Crystal, Symmetry, Theory, Mean atomic volume [Å³/atom], expt.
9R-Si, R-3m, r2SCAN meta-GGA, 20.2, "Si (Fd-3m): volume 20.02 Å³/atom (298 K, diffraction)"
HfLi₂NiO₄, P2/m, r2SCAN+U, 9.8, -
BeN₄Si₂Zn, I4̄, r2SCAN meta-GGA, 9.3, -
AsP, P3m1, r2SCAN+D4, 23.6, -
MgGa3GeN5, C2221, r2SCAN meta-GGA, 11.5, -
Ag2Mg2Fe(PO4)3, C2/c, r2SCAN+U, 11.0, -
AlNaO₆Si₂ jadeite, -, r2SCAN meta-GGA, 10.1, "volume 10.03 Å³/atom (106 K, diffraction)"
AgSe, R3̄m, r2SCAN+D4, 24.8, -
bct Sn, I4/mmm, r2SCAN+rVV10, 26.9, volume 29.51 Å³/atom (diffraction)
Au₂BaO₂, I4₁/amd, r2SCAN meta-GGA, 19.2, -
Cs2AuCdAlSiP4, P2, r2SCANh, 28.1, -
BaMgPb, P4/nmm, r2SCAN meta-GGA, 34.1, -
Cs4ZnP2, R-3m, HSE06 hybrid DFT, 43.7, -
Al₂₀Fe₇Ga₄, Pm3̄, DFT (PBEsol), 13.9, -
Al₂GeN₄Zn, I4̄, HSE06 hybrid DFT, 10.8, -
Mg₁₂S₂₁Se₂, P3, HSE06 hybrid DFT, 19.4, -
Bi₂Pd, I4/mmm, rev-vdW-DF2, 24.9, volume 24.46 Å³/atom (diffraction)
C₂NO₂Sc₆, P3̄m1, r2SCAN meta-GGA, 13.1, -
YbF2, Fm-3m, r2SCAN meta-GGA, 14.2, -
CHfN₃NbTaTi, Pmmm, r2SCAN meta-GGA, 10.8, -
Cs₃MoO₄, Pnma, r2SCAN+U, 24.6, -
CsLiGa2S2Cl4, P31, HSE06 hybrid DFT, 28.2, -
O₆PbSrWZn, I4̄, DFT (PBEsol), 12.5, -
H₃InO₃, R3̄, r2SCAN meta-GGA, 9.0, -